First-principles data

When IrCo4 (space group C2/m) is calculated with DFT (PBE), the unit-cell parameter a is 8.478 Å, the cell parameter along the b axis is 2.590 Å, the unit-cell edge length c is 6.243 Å, the ρ is 12.03 g/cm3, the average nearest-neighbor distance is 2.490 Å and the angle β between the conventional lattice vectors a and c is 120.5 °.
When silver substituting for mercury (site 1 of 2) in CdHg4Te5 (space group F222) (1 in every 12 substituted) is calculated with r2SCAN meta-GGA, the unit-cell parameter a is 6.528 Å, the cell parameter along the b axis is 6.580 Å, the unit-cell edge length c is 32.66 Å, the average of the 4 shortest interatomic distances from the doping site is 2.771 Å and the relative change in volume per atom is -1.099 %.
We ran DFT (PBEsol) on Cu substituting for Mg (next to 1 S and 3 Se) in Mg3SSe2 (space group Imm2) (1 in 15) and found that its unit-cell parameter a is 4.060 Å, its cell parameter along the b axis is 12.31 Å, its unit-cell edge length c is 5.881 Å, its average of the 4 shortest interatomic distances from the doping site is 2.383 Å and its relative change in volume per atom is -1.570 %.
When Rb substituting for Cs in Cs2CuF6 (space group Fm-3m) (25% Rb) is calculated with DFT (PBEsol), the unit-cell parameter a is 8.755 Å, the average of the 12 shortest interatomic distances from the doping site is 3.080 Å and the relative change in volume per atom is -3.198 %.
When Pt3In2 (space group P63/mmc) is calculated with DFT (PBEsol), the unit-cell parameter a is 5.576 Å, the unit-cell edge length c is 13.70 Å, the ρ is 14.68 g/cm3, the average nearest-neighbor distance is 2.738 Å and the shortest interatomic distance d_min is 2.724 Å. Experimentally, Pt3In2 (P63/mmc) has a = 5.576, c = 13.692 Å (hexagonal Pt3Tl2 type, 300 K, x-ray powder diffraction).
When ZnAl6SiN8 (space group Pm) is calculated with DFT (PBE), the unit-cell parameter a is 5.024 Å, the cell parameter along the b axis is 6.296 Å and the unit-cell edge length c is 5.385 Å.
We ran DFT (PBE) on Li2MnCoAs2 (space group P-4m2) (remark: doubtful) and found that its unit-cell parameter a is 3.817 Å, its unit-cell edge length c is 6.254 Å, its ρ is 5.059 g/cm3, its average nearest-neighbor distance is 2.502 Å and its shortest interatomic distance d_min is 2.409 Å.
When NaNCO (space group R3m) is calculated with r2SCAN meta-GGA, the unit-cell parameter a is 3.561 Å and the unit-cell edge length c is 15.07 Å. Experimentally, it has a = 3.576, c = 15.1 Å.
We ran r2SCAN meta-GGA on arsenic substituting for tin in Si2GeSn (space group P-4m2) (1 in every 8 substituted) and found that its unit-cell parameter a is 4.065 Å, its unit-cell edge length c is 5.776 Å, its average of the 4 shortest interatomic distances from the doping site is 2.455 Å and its relative change in volume per atom is -1.251 %.
When zinc substituting for aluminum in Cu3Al (space group Pmmn) (12.5% Zn substitution) is calculated with DFT (PBE), the unit-cell parameter a is 4.234 Å, the cell parameter along the b axis is 5.218 Å, the unit-cell edge length c is 4.511 Å, the average of the 12 shortest interatomic distances from the doping site is 2.607 Å and the relative change in volume per atom is -0.144 %.
We ran DFT (PBEsol) on gallium substituting for cobalt in Heusler MnCo2Si (space group Fm-3m) (1 in every 16 substituted) and found that its unit-cell parameter a is 5.592 Å, its average of the 8 shortest interatomic distances from the doping site is 2.489 Å and its relative change in volume per atom is 1.751 %.
When Ti2PBr (space group P-6m2) is calculated with DFT (PBE), the unit-cell parameter a is 3.370 Å, the unit-cell edge length c is 6.933 Å, the ρ is 5.031 g/cm3, the average nearest-neighbor distance is 2.543 Å and the shortest interatomic distance d_min is 2.476 Å.
We ran DFT (PBE) on iron substituting for iridium in IrCuAl4 (space group R-3m) (1 in every 4 substituted) and found that its unit-cell parameter a is 4.113 Å, its unit-cell edge length c is 20.27 Å, its average of the 8 shortest interatomic distances from the doping site is 2.449 Å and its relative change in volume per atom is -1.289 %.
We ran DFT (PBE) on Mg4CdO5 (space group Immm) and found that its unit-cell parameter a is 3.070 Å, its cell parameter along the b axis is 4.407 Å, its unit-cell edge length c is 15.55 Å, its ρ is 4.573 g/cm3, its average nearest-neighbor distance is 2.120 Å and its average distance from Cd to its 6 nearest neighbors is 2.297 Å.
When cubic Laves phase cerium dialuminide is calculated with DFT (PBEsol), the unit-cell parameter a is 7.864 Å. Experimentally, it has a = 8.06 Å (C15 (Cu2Mg type), diffraction).
We ran r2SCAN meta-GGA on LuInScAlO6 (space group R3) and found that its unit-cell parameter a is 5.350 Å and its unit-cell edge length c is 13.96 Å.
When LaYO3 (space group P3m1) is calculated with DFT (PBE), the unit-cell parameter a is 3.812 Å, the unit-cell edge length c is 6.047 Å, the ρ is 6.018 g/cm3, the average nearest-neighbor distance is 2.333 Å and the shortest interatomic distance d_min is 2.232 Å.
We ran DFT (PBE) on Bi substituting for Mn in PbMnO4 (space group Cmmm) (under -1.2% of biaxial strain in the (001) plane ({001} on the underlying tetragonal axes), 1 in 4) and found that its unit-cell parameter a is 6.611 Å, its cell parameter along the b axis is 6.736 Å, its unit-cell edge length c is 3.307 Å, its average of the 6 shortest interatomic distances from the doping site is 2.192 Å and its relative change in volume per atom is 3.656 %.
We ran DFT (PBEsol) on zinc tungstate (ZnWO4) (space group F-43m) and found that its unit-cell parameter a is 8.523 Å.
We ran DFT (PBEsol) on cobalt substituting for iron in Ba-122 (Ba122) (10% Co substitution) and found that its unit-cell parameter a is 3.897 Å, its unit-cell edge length c is 12.40 Å, its average of the 4 shortest interatomic distances from the doping site is 2.300 Å and its relative change in volume per atom is -0.055 %.
We ran DFT (PBEsol) on CuNi7 (space group Fm-3m) and found that its unit-cell parameter a is 6.945 Å.
When HfGeSi2O8 (space group Pmm2) is calculated with DFT (PBEsol), the unit-cell parameter a is 6.246 Å, the cell parameter along the b axis is 6.256 Å and the unit-cell edge length c is 5.777 Å.
We ran DFT (PBEsol) on Hf9W4S (space group P63/mmc) and found that its unit-cell parameter a is 8.596 Å and its unit-cell edge length c is 8.493 Å.
We ran DFT (PBE) on MoWO6 (space group P4mm) and found that its unit-cell parameter a is 5.331 Å and its unit-cell edge length c is 4.066 Å.